formula & space group & functional & remark & result & experiment \\
\hline
SeO2 (selenious anhydride) & No. 64 & HSE06 hybrid DFT & - & calculated electronic band gap 5.10 eV & - \\
Dy2 I1 O4 Sm1 & No. 63 & DFT (PBE) & - & mean atomic volume 18.6 A^3/atom & - \\
O5 U1 W1 & No. 17 & r²SCAN+U & the magnetic order is undecided & largest atom-resolved magnetic moment 0.99 μ_B; saturation magnetisation μ_0M_s 0.06 T; energy advantage of parallel spin alignment over the best alternative arrangement -11 meV per magnetic atom & - \\
YCoSi3 & Cmcm & r2SCAN meta-GGA & - & mean atomic volume 15.6 A^3/atom & - \\
LiBO2 (lithium metaborate) & No. 33 & r2SCAN meta-GGA & - & shear modulus of elasticity 123 GPa; E-modulus 298 GPa & - \\
ThMnCuSi2 & P42/mmc & r2SCAN meta-GGA & - & magnetization M 0.66 μB/atom & - \\
Ba2EuSbO6 & R-3 & r2SCAN meta-GGA & the magnetic order is undecided & magnetization M 0.60 μB/atom & - \\
Tl3SnCl5 & C2/m & r²SCAN+rVV10 & - & calculated density 5.86 g cm⁻³; energy above the convex hull of competing phases 41 meV atom⁻¹; crystal binding energy relative to isolated atoms 3.08 eV/atom & - \\
NaZnAlN2 & P2/m & r²SCANh & - & mean atomic volume 11.8 A^3/atom & - \\
Cu2 Fe1 S4 & No. 111 & DFT (PBE) & - & magnetization M 0.00 μB/atom & - \\
Mn3 Na4 O8 & No. 22 & r²SCAN+U & - & magnetization M 0.60 μB/atom & - \\
La10 Te9 & No. 166 & r²SCAN+rVV10 & - & calculated electronic band gap 0.00 eV & - \\
MnTaAsO2 & Cmcm & r2SCAN meta-GGA & - & calculated density 6.90 g cm⁻³; energy above the convex hull of competing phases 131 meV atom⁻¹; crystal binding energy relative to isolated atoms 5.75 eV/atom; density of states at the Fermi level 0.03 per eV per atom & - \\
Sr2LaOsO6 & P21/c & r2SCAN meta-GGA & - & mean atomic volume 14.8 A^3/atom & - \\
B1 Eu3 O7 P1 & No. 160 & r²SCAN+rVV10 & the magnetic order is undecided & largest atom-resolved magnetic moment 6.76 μ_B; saturation magnetisation μ_0M_s 1.55 T; magnitude of the spin polarization at the Fermi level 100 %; energy advantage of parallel spin alignment over the best alternative arrangement 4 meV per magnetic atom & - \\
Sc2FeSi2 & Immm & r2SCAN meta-GGA & - & mean atomic volume 16.3 A^3/atom & - \\
Hg1 S2 Se1 Tl4 & No. 72 & HSE06 hybrid DFT & - & calculated lowest direct bandgap 0.81 eV & - \\
Cr1 O3 V2 & No. 123 & DFT (PBE) & - & ΔHf -1.82 eV/atom & - \\
PbThF6 & P-6 & the Bethe-Salpeter equation (on r²SCAN's bands) & - & lowest singlet exciton binding energy from the Bethe–Salpeter equation 1.454 eV; first bright exciton energy above S1 0.000 meV; total oscillator strength density of the lowest-lying bright exciton 0.63 per nm³; oscillator strength f of the lowest-energy bright exciton, maximized over light polarization 0.9 per nm³; E(S1) − E(T1) 568.5 meV & - \\
Bi1 O4 Yb1 & No. 88 & DFT (PBEsol) & - & energy to promote an f electron to empty band states (Hubbard-I limit) 5.5 eV & - \\
C54 titanium digermanide & No. 70 & r2SCAN meta-GGA & - & mean atomic volume 15.8 A^3/atom & volume = 15.97 Å³/atom (diffraction) \\
Sb1 Sm1 Te1 & No. 129 & r2SCAN meta-GGA & - & calculated density 7.52 g cm⁻³; energy above the convex hull of competing phases -87 meV atom⁻¹; density of states at the Fermi level 0.20 per eV per atom & - \\
Al1 F4 H3 O1 & No. 4 & r²SCAN+rVV10 & - & mean atomic volume 9.3 A^3/atom & - \\
Co3 Na4 O10 Ti2 & No. 2 & r²SCAN+U & - & largest atom-resolved magnetic moment 0.90 μ_B; saturation magnetisation μ_0M_s 0.06 T; energy advantage of parallel spin alignment over the best alternative arrangement 1 meV per magnetic atom & - \\